Calculated properties

monoclinic WP3O9 (space group Cc) was studied in r2SCAN+U, where its bulk modulus B_0 equals 52 GPa.
Within DFT-r2SCAN, monoclinic intermetallic La3Ni2Ga3 (space group C2/m) is found to have a bulk modulus B_0 of 65 GPa.
Within DFT-r2SCAN, orthorhombic potassium trithionate (space group Pnma) is found to have a bulk modulus B_0 of 19 GPa.
rhombohedral Mn3CrTe8 (manganese chromium telluride) (space group R-3m) was studied in r2SCAN+rVV10, where its bulk modulus B_0 equals 31 GPa.
Within r2SCAN+rVV10, BS (space group P-3m1) is found to have a bulk modulus B_0 of 58 GPa. Experiment gives BS (rhombohedral r-BS, R-3m) a bulk modulus of 42.2 GPa (powder, 300 K, synchrotron X-ray diffraction in diamond anvil cell).
Within DFT-r2SCAN, hexagonal Ti6IrSe2 (titanium iridium selenide) (space group P-62m) is found to have a bulk modulus B_0 of 148 GPa.
Within r2SCAN+rVV10, monoclinic BaSnTe2 (barium tin telluride) (space group P2_1/c) is found to have a bulk modulus B_0 of 19 GPa.
Within DFT-r2SCAN, Ba2PdPtSn4 (space group Amm2) is found to have a bulk modulus B_0 of 56 GPa.
Within r2SCAN+rVV10, monoclinic C12H11N5O (space group P2_1) is found to have a bulk modulus B_0 of 15 GPa.
Within DFT-r2SCAN, hexagonal intermetallic Ta2RhAl3 (space group P6_3/mmc) is found to have a bulk modulus B_0 of 191 GPa.
trigonal BaAgCuF6 (barium silver copper fluoride) (space group P312) was studied in DFT-r2SCAN, where its bulk modulus B_0 equals 55 GPa.
tetragonal intermetallic Nb2Mo3 (space group I4/mmm) was studied in DFT-r2SCAN, where its bulk modulus B_0 equals 234 GPa.